Computed values

HSE06 hybrid DFT run on Pb2Ti7SnO20 [P2/c, monoclinic] finished: computed minimum vertical gap between the valence and conduction bands = 2.71 eV
HSE06 hybrid DFT run on TmAgS2 [I41md] (remark: 4f levels left out) finished: computed minimum vertical gap between the valence and conduction bands = 3.17 eV
HSE06 hybrid DFT run on GaAsO4 [P-421m, tetragonal] finished: computed minimum vertical gap between the valence and conduction bands = 2.81 eV
HSE06 hybrid DFT run on LiMg2MnH6 [Fm-3m, cubic] finished: computed minimum vertical gap between the valence and conduction bands = 3.90 eV
HSE06+D3 run on marshite (CuI) finished: computed minimum vertical gap between the valence and conduction bands = 2.74 eV, crystal density = 5.96 g/cm³, signed distance to the hull of all other phases (positive above) = -55 meV atom⁻¹; vs measured: band gap = 2.95 eV (sphalerite, 298 K, direct), density = 5.67 g/cm³ (marshite)
HSE06+D3 run on Bi2CdO4 [R-3m, rhombohedral] finished: computed minimum vertical gap between the valence and conduction bands = 3.55 eV, crystal density = 8.07 g/cm³, signed distance to the hull of all other phases (positive above) = 175 meV atom⁻¹
HSE06+D3 run on Tl2O [R-3m, rhombohedral] finished: computed minimum vertical gap between the valence and conduction bands = 1.05 eV, crystal density = 10.86 g/cm³, signed distance to the hull of all other phases (positive above) = -47 meV atom⁻¹; vs measured: density = 10.36 g/cm³ (rhombohedral)
HSE06 hybrid DFT run on M-LiTa3O8 finished: computed minimum vertical gap between the valence and conduction bands = 5.08 eV
HSE06 hybrid DFT run on ZrSnSe3 [Pnma, orthorhombic] finished: computed minimum vertical gap between the valence and conduction bands = 1.19 eV; vs measured: band gap = 1.07 eV (orthorhombic needle-like phase, powder, diffuse reflectance)
HSE06 hybrid DFT run on Bi5SbO8(PO4)2 [P2, monoclinic] finished: computed minimum vertical gap between the valence and conduction bands = 2.40 eV
DFT (PBE) run on KBaBN2 [Cmcm, orthorhombic] finished: computed minimum vertical gap between the valence and conduction bands = 2.17 eV
r2SCAN meta-GGA run on Y3CNF2 [P2/m, monoclinic] finished: computed minimum vertical gap between the valence and conduction bands = 0.38 eV
HSE06 hybrid DFT run on LiAg2PO4 [I-4, tetragonal] finished: computed minimum vertical gap between the valence and conduction bands = 3.43 eV
HSE06 hybrid DFT run on monoclinic LiVO3 finished: computed minimum vertical gap between the valence and conduction bands = 4.78 eV; vs measured: band gap = 3.1 eV (powder, 295 K, diffuse reflectance)
HSE06 hybrid DFT run on K2BeBr4 [P21/m] finished: computed minimum vertical gap between the valence and conduction bands = 5.55 eV
HSE06 hybrid DFT run on Ag4TiS4 [I-42m] finished: computed minimum vertical gap between the valence and conduction bands = 1.86 eV
HSE06 hybrid DFT run on CsBe2AlS4 [Ima2, orthorhombic] finished: computed minimum vertical gap between the valence and conduction bands = 4.57 eV
HSE06 hybrid DFT run on SnGeO3 [R-3, rhombohedral] finished: computed minimum vertical gap between the valence and conduction bands = 3.91 eV
HSE06+D3 run on KLiSb2O6 [R3, rhombohedral] finished: computed minimum vertical gap between the valence and conduction bands = 2.65 eV, crystal density = 5.63 g/cm³, signed distance to the hull of all other phases (positive above) = 124 meV atom⁻¹
r2SCAN meta-GGA run on KLi3O2 [C2/m, monoclinic] finished: computed minimum vertical gap between the valence and conduction bands = 3.67 eV
r2SCAN meta-GGA run on Ca3Sc2O6 [C2/m, monoclinic] finished: computed minimum vertical gap between the valence and conduction bands = 4.48 eV
HSE06 hybrid DFT run on 2H-GaAs finished: computed minimum vertical gap between the valence and conduction bands = 1.35 eV; vs measured: GaAs (cubic, F-43m): band gap = 1.4 eV (298 K)
HSE06+D3 run on Li2PdCl6 [R-3, rhombohedral] finished: computed minimum vertical gap between the valence and conduction bands = 2.99 eV, crystal density = 3.06 g/cm³, signed distance to the hull of all other phases (positive above) = -23 meV atom⁻¹
HSE06 hybrid DFT run on MgSeO3 [Pnma, orthorhombic] finished: computed minimum vertical gap between the valence and conduction bands = 5.93 eV
HSE06 hybrid DFT run on In2BrCl [Fm-3m, cubic] finished: computed minimum vertical gap between the valence and conduction bands = 1.46 eV
HSE06 hybrid DFT run on Li2BaGeSe4 [I-42m] finished: computed minimum vertical gap between the valence and conduction bands = 2.27 eV; vs measured: band gap = 2.4 eV (tetragonal)
HSE06 hybrid DFT run on NiPdO4 [P21/c, monoclinic] finished: computed minimum vertical gap between the valence and conduction bands = 1.80 eV
HSE06 hybrid DFT run on 1T-HfS2 finished: computed minimum vertical gap between the valence and conduction bands = 2.78 eV
HSE06 hybrid DFT run on Hg3O2Cl2 [P21/c, monoclinic] finished: computed minimum vertical gap between the valence and conduction bands = 1.34 eV
r2SCAN meta-GGA run on Ca3Y2O6 [C2/m, monoclinic] finished: computed minimum vertical gap between the valence and conduction bands = 4.53 eV
HSE06 hybrid DFT run on AlOCl [Pmmn, orthorhombic] finished: computed minimum vertical gap between the valence and conduction bands = 7.58 eV
HSE06 hybrid DFT run on Tl2AlTeI3 [P-1, triclinic] finished: computed minimum vertical gap between the valence and conduction bands = 2.33 eV